Simulation summary

When vulcanite CuTe is calculated with rev-vdW-DF2, the calculated VBM–CBM gap is 0.00 eV. We ran r²SCAN on cubic Ni₄Al₃Ge (Im-3m) and found that its net spin moment is 0.00 μB per atom. When Rh11VO18 (P3) is calculated with r²SCAN+U, the min. optical phonon freq. (Γ point) is 102 1/cm. When orthorhombic CdGeN₂ (Pna2₁) is calculated with r²SCANh, the calculated E_g^dir is 2.18 eV, the bandgap calculated with spin–orbit coupling (SOC) is 2.18 eV, the ρ_calc is 6.80 g cm⁻³ and the energy relative to the most stable decomposition products is -3 meV/atom. We ran r²SCAN+rVV10 on rhombohedral BiTeI (R-3m) (temperature: 300) and found that its maximum directional lattice thermal conductivity at 300 K from the Boltzmann transport equation with r2SCAN is 3.16 W/m·K, its lattice contribution to the thermal conductivity at 300 K (directional average, single isotope per element, r2SCAN + BTE) is 2.32 W/m·K, its r2SCAN BTE 4ph share of heat-carrying phonon scattering at T = 300 K is 13.2 %, its phonon mean-free-path at a normalised accumulated thermal conductivity of 0.5 at 300 K (Peierls–Boltzmann equation, r²SCAN) is 21.6 nm, its κ_ph,a (300 K, r2SCAN BTE) is 3.16 W/m·K and its κ_L along b at 300 K (r2SCAN, phonon BTE) is 3.16 W/m·K. When BiTeI (P3m1) is measured, the thermal conductivity is 0.86 W/(m K) (in the basal plane, 295 K, less the electrons' part). We ran r²SCAN on CrMoO4 (Cmmm) and found that its ρ_calc is 5.65 g cm⁻³, its energy relative to the most stable decomposition products is 17 meV/atom and its energy of cohesion is 5.66 eV/atom. We ran r²SCAN+rVV10 on tetragonal B₂BiAs (P-4m2) and found that its rigidity modulus is 92 GPa and its Young's modulus of elasticity is 215 GPa. We ran HSE06 on alpha-BiNbO₄ (no spin) and found that its calculated VBM–CBM gap is 4.43 eV. In the lab, BiNbO4 (Pnna) shows an optical gap of 3.08 eV (at an unstated temperature, by diffuse reflectance, on a polycrystal). We ran G0W0 from r²SCAN (with r²SCAN's spin-orbit coupling added) on orthorhombic Cd₂InAsS₂ (Imm2) and found that its smallest direct bandgap in single-shot GW (G₀W₀) with spin–orbit effects is 1.33 eV and its lowest direct bandgap relative to the fundamental bandgap (one-shot GW with spin-orbit interaction) is 0.00 eV. We ran r²SCAN+rVV10 on trigonal Nb₂PdTe₆ (P-31m) and found that its ρ_calc is 7.03 g cm⁻³, its energy of cohesion is 4.01 eV/atom and its D(E_F) is 0.659 per eV per atom. When orthorhombic RbLuF₄ (Pnma) is calculated with HSE06, the calculated E_g^dir is 8.85 eV. We ran r²SCAN+rVV10 on DyHS (P4/nmm) and found that its formation energy from the elements is -1.76 eV/atom. When orthorhombic NaMgBrCl₂ (Pnma) is calculated with r²SCAN, the bulk elastic modulus is 33 GPa. When rhombohedral SrMn(CO₃)₂ (R-3) is calculated with PBEsol, on the structure from r²SCAN+U, of the electrons alone, at long wavelengths, the refractive index n (PBEsol) is 1.794 and the Δn (PBEsol) is 0.257. We ran r²SCAN on orthorhombic MnIrSn (011) (Cmcm) and found that its vacuum work function is 4.15 eV. We ran r²SCAN on the (211) surface of HfBeGa2 (P4/mmm) and found that its surface formation energy is 1.63 J/m². We ran LDA on NaCl-type YTe and found that its net spin moment is 0.00 μB per atom. We ran r²SCAN on Tm5AsS5 (C2/m) and found that its bulk elastic modulus is 84 GPa. When orthorhombic PbNb₂O₆ (Pbcn) (temperature: 300) is calculated with Boltzmann equation in the hybrid HSE06, the average lattice thermal conductivity at 300 K from the Boltzmann transport equation (HSE06) is 1.60 W/m·K, the smallest principal value of the HSE06 BTE lattice thermal conductivity tensor at 300 K is 1.22 W/m·K, the κ_L,max/κ_L,min at 300 K (HSE06, BTE) is 1.84, the mean relative phonon linewidth at 300 K (HSE06) is 3.9 % and the wave-like tunneling fraction of κ_L at 300 K from the Boltzmann transport equation with HSE06 is 33.11 %. We ran HSE06 with spin-orbit coupling on triclinic Pb₂SnC₆N₃H₂₄I₇Br₂ (P1) and found that its HSE06+SOC band gap indirectness (E_dir − E_g) is 0.01 eV. When rhombohedral Ti₃Be₂C₄ (R-3m) is calculated with r²SCAN, the electrical resistivity of a square nanowire 8 nm wide at 300 K (r2SCAN) is 36.7 uOhm cm. We ran r²SCAN+rVV10 on BiAsO4 (P21/c) and found that its formation energy from the elements is -1.49 eV/atom. Experiment gives BiAsO4 (phase not stated) a formation enthalpy of -795.21 kJ/mol (298.15 K). We ran r²SCAN+rVV10 on hexagonal MgTeS₃ (P6₃) and found that its net spin moment is 0.00 μB per atom. We ran r²SCAN on monoclinic ScTeSe (C2/m) and found that its net spin moment is 0.00 μB per atom.